| Crystal | Symmetry | Case | Functional | Result | experiment |
|---|---|---|---|---|---|
| Mg3BN3 | P4/mmm | - | WC | calculated minimum direct energy gap 0.390 eV | - |
| Al6Si5 | R-3c | - | revPBE0 | calculated minimum direct energy gap 2.037 eV | - |
| MgBi4O8 | P-1 | -2% biaxial strain in the (001) plane | DFT (r2SCAN) | calculated minimum direct energy gap 1.312 eV | - |
| BNbO4 | F-43m | +1% biaxial strain in the (001) plane | DFT (r2SCAN) | calculated minimum direct energy gap 5.060 eV | - |
| LiSi2P3 | Imm2 | +0.75% shear strain between [001] and [100] | hybrid DFT (HSE06) | calculated minimum direct energy gap 0.768 eV; strain energy Es 0.175 meV per atom; τ 0.361 GPa | - |
| Ba2ScSbO6 | Fm-3m | +2.25% biaxial strain in the (001) plane, other dimensions held | SCAN | calculated minimum direct energy gap 3.750 eV | unstrained Ba2ScSbO6 (Fm-3m): band gap 4.2 eV (powder, diffuse reflectance) |
| pyrochlore Lu2Ti2O7 | Fd-3m | -1% uniaxial strain along [001] | DFT (LDA) | calculated minimum direct energy gap 2.458 eV | - |
| CaInLiS3 | C2/m | - | hybrid DFT (HSE06) | calculated minimum direct energy gap 2.571 eV | - |